1. Cs4BeGa3Ti3O12(AsO4) [P1]: r2SCAN meta-GGA density 4.07 g/cm³, energy above competing phases 14 meV/atom, cohesive energy 5.24 eV/atom
2. YIr2O6 [P-31m]: r2SCAN meta-GGA bulk modulus 165 GPa
3. InClF2 [C2221]: G0W0 from r2SCAN (with r2SCAN's spin-orbit coupling added) calculated least direct gap by G0W0 with spin-orbit coupling 5.80 eV, calculated excess of the least direct gap over the band gap by G0W0 with spin-orbit coupling 0.09 eV
4. TaMnAl [Cmcm]: r2SCAN meta-GGA largest atomic moment 2.91 μB, magnetisation 0.00 T, size of the spin polarisation at Fermi level 0.00 %, lead of parallel spins over the best other order -145 meV per magnetic atom
5. Co5AlTe2 [I4/mmm], elements: metals: r2SCAN meta-GGA energy of the cheapest swap of two unlike atoms 0.00 eV
6. (100)-oriented TeSeO4 surface [P21]: r2SCAN+rVV10 ionization energy 7.7 eV
7. Rh2O3(II)-type Cr2O3: r2SCAN meta-GGA volume 9 Å³ per atom; vs expt.: Cr2O3 (R-3c): volume 9.64 Å³/atom (298 K, diffraction)
8. Al2O3 [P21/c]: r2SCAN meta-GGA bulk modulus 207 GPa; vs expt.: Al2O3 (corundum, R-3c): bulk modulus 252 GPa
9. ThMo2O8 [P21/c]: r2SCAN meta-GGA bulk modulus 41 GPa
10. AlTaO4 [I41/a]: r2SCAN meta-GGA shear modulus 84 GPa, Young's modulus 227 GPa
11. antifluorite Rb2Se [Fm-3m], (111) surface: r2SCAN+rVV10 ionization energy 3.2 eV
12. Ac4TeSeS4 [Pmma]: HSE06 hybrid DFT calculated band gap 3.1 eV
13. PdSe [P42/mbc]: r2SCAN meta-GGA density 7.66 g/cm³, energy above competing phases -22 meV/atom, cohesive energy 3.70 eV/atom; vs expt.: PdSe (P42/m): density 7.8 g/cm³
14. Ca2HgGa [Fm-3m]: r2SCAN meta-GGA formation energy -0.5 eV per atom
15. Zr3P2SeI [R3m]: r2SCAN+D4 bulk modulus 47 GPa
16. Bi2MgO6 [P42/mnm]: r2SCAN+rVV10 bulk modulus 147 GPa
17. Os3IrSi4 [R3]: r2SCAN meta-GGA volume 14 Å³ per atom
18. IrOs2O6 [P42/mnm]: r2SCAN meta-GGA (remark: the magnetic order is undecided) magnetic moment 0.0 μB per atom
19. InGaN2 [P3m1], neutral vacancy on the Ga sublattice (V_Ga): r2SCAN meta-GGA (remark: unsure) change of the net moment by a vacancy 0.00 μB
20. Be2Ge2As3P [C2]: r2SCAN meta-GGA shear modulus 61 GPa, Young's modulus 147 GPa
21. Sc6Hf2WC8 [P-31m], compare: mixture: DFT-LDA volume in LDA 12.46 Å³ per atom, formation energy in LDA -0.627 eV per atom
22. Pd2AuGa [P4/mbm]: r2SCAN meta-GGA magnetic moment 0.0 μB per atom
23. Mg21Ta10N30 [Cm]: GGA-PBEsol magnetic moment 0.0 μB per atom
24. LiAg24Ca7F48 [Cmm2]: r2SCAN meta-GGA (remark: the magnetic order is undecided) magnetic moment 0.0 μB per atom
25. (010)-oriented monoclinic LaPO4 surface: HSE06, with the vacuum from r2SCAN ionisation energy by HSE06 at the most stable face 8.15 eV, electron affinity by HSE06 0.67 eV
26. BaLa6ThAs7O [P4/mmm]: r2SCAN+rVV10 bulk modulus 74 GPa
27. Mn2AlSiAs4 [I-4]: r2SCAN meta-GGA calculated band gap 0.0 eV
28. Ba4Bi2S7 [R-3m]: HSE06 hybrid DFT calculated band gap 1.4 eV
29. PdSbO4 [I41md], (310) surface: r2SCAN meta-GGA surface energy 1.1 J/m²
30. Na2Ca2MgCo2Si2 [I4mm]: r2SCAN+rVV10 volume 23 Å³ per atom
31. K3LaF6 [Ia-3]: r2SCAN+rVV10 formation energy -3.5 eV per atom
32. (211)-oriented Mg2SnGeAs4 surface [I-42m]: r2SCAN+rVV10 surface energy 0.8 J/m²